DFT results

1. orthorhombic Fe₃In₂Ni₃Pt₈ in Fmm2: GGA-PBEsol net magnetization 0.80 μB/atom
2. Cu3Au-type MnPt₃: r²SCAN net magnetization 1.15 μB/atom [lab value: net moment 1.01 μB/atom (give or take 0.08, on a bulk sample)]
3. rhombohedral AlCrF₆ in R3̄, (112̄0) slab, t_film = 7.4 Å: r²SCAN net magnetization 0.38 μB/atom
4. hexagonal Co₅Cu in P6̄m2, (112̄0) slab, t_film = 3.7 Å: HISS (remark: doubtful: the run may have ended in a false, metastable or unconverged electronic or spin state) net magnetization 1.69 μB/atom
5. orthorhombic NiRh₂ in Pmmn, (010) slab, t_film = 9.2 Å: r²SCAN (remark: doubtful) net magnetization 0.71 μB/atom
6. orthorhombic FeGa₄IrY₂ in Amm2, (110) slab, t_film = 8.9 Å: r2SCAN+rVV10 (remark: not the ground state) net magnetization 0.31 μB/atom
7. monoclinic CoCu₄Pt₃ in C2: HSE net magnetization 0.35 μB/atom
8. scheelite CeNbO₄: r²SCAN net magnetization 0.17 μB/atom